DFT results

crystal; symmetry; system; experiment; method; result
fluorite-type cobalt disilicide; Fm-3m, No. 225; -; volume = 12.87 Å³/atom (diffraction); r2SCAN+rVV10; average volume per atom 12 Å³/atom
BaFe2Se3 (barium iron selenide); Pnma, No. 62; -; a = 11.94, b = 5.444, c = 9.174 Å (orthorhombic, double chains of edge-sharing FeSe4 tetrahedra, Pnma setting, powder XRD, on the paper's own axes); rev-vdW-DF2; "cell parameter a 11.587 Å; unit cell dimension b 5.354 Å; lattice parameter c 9.049 Å"
Rb2Zn3(SeO3)4; P21/c; -; volume = 17.32 Å³/atom (293 K, diffraction); DFT-r2SCAN; average volume per atom 18 Å³/atom
zircon-type yttrium arsenate; I41/amd, No. 141; with r2SCAN cell and atomic positions; -; DFT-HSE06; calculated smallest valence-to-conduction band separation at the same k-point 6.11 eV
zircon dysprosium vanadate; -; -; volume = 13.34 Å³/atom (diffraction); r2SCAN+D3; average volume per atom 13 Å³/atom
barium manganese arsenide; I4/mmm, No. 139; -; Debye temperature = 246 K (tetragonal ThCr2Si2-type, calorimetric, low-temperature heat capacity); vdW-DF2; "P-wave velocity 3.69 km/s; transverse sound velocity v_t 2.04 km/s; θ_D 230 K"
cubic barium fluoride; -; -; cohesive energy = 5.29 eV per atom (fluorite); r2SCAN+rVV10; cohesive energy E_coh 5.56 eV atom⁻¹
σ-Ta2Al; P42/mnm, No. 136; -; -; r2SCAN+rVV10; average volume per atom 17 Å³/atom